Computed values

crystal  symmetry  case  expt.  functional  remark  result
C  R-3m  sheet, 3 layers  C (P63/mmc): work function 4.8 eV (film, 7 layers, Kelvin probe force microscopy in ultra-high vacuum)  HSEsol  doubtful  work function Φ 4.41 eV
ordered GeS0.5Se0.25Te0.25  #6  point defect I(Te), 1 out of 4  -  optB86b-vdW  doubtful: it includes the strain energy of another functional's geometry  substitution energy 0.01 eV
B2 ruthenium monosilicide  -  (110)-oriented surface, t_film = 12.5 Å  -  PET-OMAD-S (machine-learned potential)  -  surface formation energy 1.77 J/m2
CdZn2Mg3O6  #157  (10-10)-oriented surface, t_film = 14.9 Å  -  DFT-PBEsol  -  E_vac − E_VBM 5.89 eV
CsCNS  #62  (100)-oriented surface, t_film = 8.2 Å  -  DFT-PBE  -  CBM depth below vacuum 1.41 eV
thortveitite-type magnesium pyroarsenate  #12  point defect Si(As), 1 out of 6  -  r2SCAN+D3(BJ)  -  theoretical widest band gap in the vicinity of the Fermi level 3.375 eV; theoretical energy separation between the highest filled and lowest empty states 0.566 eV
antimony trisulfide  #12  point defect V(S)[0] (2-fold site), 30-atom supercell, Sb-rich conditions  -  PBE+D3  doubtful: it includes the strain energy of another functional's geometry  E_form 0.98 eV
ordered Sb2Se1.5Te1.5  #8  -  Sb2Se1.5Te1.5 (alloy): optical gap 0.09 eV (optical properties)  r2SCAN+D3(BJ)  -  theoretical bandgap energy 0.24 eV
Bi2Sb2SeTe2S3  -  Si substituting for Sb (3-fold site) in a sheet, 25% Si  -  PBE+D3  -  net spin magnetic moment per cell 1 Bohr magnetons; largest single-site spin moment (m_max) 0.169 Bohr magnetons
ordered MoSe1.5Te0.5  #156  point defect Sb(Te), 1 out of 4  MoSe1.5Te0.5 (alloy, P63/mmc): optical gap 1.42 eV (1 layer, photoluminescence peak)  DFT-HSE06  -  theoretical widest band gap in the vicinity of the Fermi level 0.700 eV; theoretical energy separation between the highest filled and lowest empty states 0.000 eV
InGa3As4  P-43m  neutral As vacancy, 32-atom cell  -  DFT-PBE  -  average outward breathing displacement of the defect's nearest neighbours -0.230 angstrom; greatest distance moved by any host atom 0.917 angstrom
ordered Cd0.5Zn0.5Se0.5Te0.5  #156  -  -  DFT-PBEsol  -  theoretical smallest valence-to-conduction band gap at the same k-point 0.687 eV
ordered Hf0.5Ti0.5SiC2  #156  (11-20)-oriented surface, t_film = 8.1 Å  -  DFT-PBE  -  E_vac − E_VBM 4.02 eV
hexagonal tungsten trioxide  #191  (11-20)-oriented surface, t_film = 12.4 Å  -  DFT-HSE06  -  E_vac − E_VBM 8.05 eV
Ru2Cu3Al5  C2/m  (110) surface, 15.9 Å film  -  DFT-r2SCAN  -  work function Φ 4.52 eV
AgBiPI  R3m  (11-20) surface, 4.1 Å film  -  DFT-HSE06  -  theoretical bandgap energy 1.32 eV